DFT results

BiScO3 (space group R3c) (at 5 GPa) was studied in PBEsol, where its ε(0) equals 40.9.
Hf2SnGeO8 (space group Cmmm) (+1% biaxial strain in the (001) plane, other dimensions held) was studied in PBEsol, where its ε(0) equals 19.9.
monoclinic aluminum chloride AlCl3 (space group C2/m) was studied in r2SCAN+D3(BJ)-ATM, where its ε(0) equals 5.4.
tetragonal cadmium zinc sulfide CdZnS2 (space group P-4m2) was studied in PBE, where its ε(0) equals 10.0.
trigonal PbSi3C4 (space group P3m1) was studied in PBEsol (remark: doubtful), where its ε(0) equals 12.8.
When CdS (P63mc) at ambient pressure is measured, the static permittivity is 9.12. wurtzite CdS (space group P63mc) (at 2 GPa) was studied in PBE (remark: doubtful), where its ε(0) equals 9.5.
tetragonal YOCl (space group P4/nmm) was studied in PBEsol, where its ε(0) equals 16.8.
Within PBE, tetragonal barium zirconium titanium oxide Ba2ZrTiO6 (space group P4mm) is found to have an ε(0) of 70.7.
Within r²SCAN, rhombohedral potassium lutetium sulfide KLuS2 (space group R-3m) (-3% biaxial strain in the (10-10) plane) is found to have an ε(0) of 10.5.
CsBa2AsCl2 (space group P-6m2) was studied in PBE (remark: doubtful), where its ε(0) equals 14.7.
Measurements on ZnS (phase not stated) find a static permittivity of 8.3 (300 K). Within r2SCAN+D4, wurtzite ZnS (space group P63mc) is found to have an ε(0) of 8.3.
In the lab, unstrained BaSe (Fm-3m) shows a static permittivity of 10.7. Within LDA, BaSe (space group Fm-3m) (on the lattice of SrSe) is found to have an ε(0) of 12.3.
When unstrained HfS2 (CdI2 type, P-3m1) is measured, the static permittivity is 20.5 (in the basal plane, 298 K, from oscillator fit to reflectance, infrared reflectance). Within r2SCAN+D3(BJ)-ATM, 1T-HfS2 (space group P-3m1) (-2% uniaxial strain along [1-100]) is found to have an ε(0) of 25.4.
In the lab, unstrained TiO2 (rutile, P42/mnm) shows a static permittivity of 100 (298 K). Within PBEsol, trigonal titanium oxide TiO2 (space group P3121) (on the lattice of SnO2) is found to have an ε(0) of 8.6.
Experimentally, Hf0.5Zr0.5O2 (orthorhombic Pca2_1 (ferroelectric), Pca21) has a static permittivity of 32 (film, 10 nm, 300 K, capacitance-electric field measurement). HfZrO4 (space group I-4m2) was studied in PBEsol, where its ε(0) equals 14.1.
Experimentally, Ge3N4 (amorphous) has a static permittivity of 8 (CVD film). trigonal Ge3N4 (space group P31c) (+1% biaxial strain in the (0001) plane, other dimensions held) was studied in LDA, where its ε(0) equals 9.7.
Within PBE, cubic Mg4Al6O12S (space group I-43m) is found to have an ε(0) of 5.6.
In the lab, unstrained FeS2 (Pa-3) shows a static permittivity of 24.11. marcasite FeS2 (space group Pnnm) (+1.5% biaxial strain in the (001) plane) was studied in PBE (remark: doubtful), where its ε(0) equals 27.6.
Ca2ZrTiO6 (space group P4mm) was studied in PBEsol, where its ε(0) equals 25.9.
Experimentally, AlN (F-43m) has a static permittivity of 8.07 (film, from the ellipsometric dielectric function). Within r²SCAN, cubic aluminum nitride AlN (space group F-43m) (-1% uniaxial strain along [001]) is found to have an ε(0) of 8.0.
Within PBE, rhombohedral scandium lutetium aluminum oxide Sc2LuAlO6 (space group R3) is found to have an ε(0) of 18.6.
Experimentally, MgS (Fm-3m) has a static permittivity of 11 (rock salt). Within r²SCAN, rock salt MgS (space group Fm-3m) is found to have an ε(0) of 14.5.
tetragonal GeSi2N4 (space group I-42d) was studied in PBE, where its ε(0) equals 10.2.
Within PBEsol, cubic magnesium cadmium sulfide Mg3CdS4 (space group P-43m) (-4.5% biaxial strain in the (111) plane) is found to have an ε(0) of 7.0.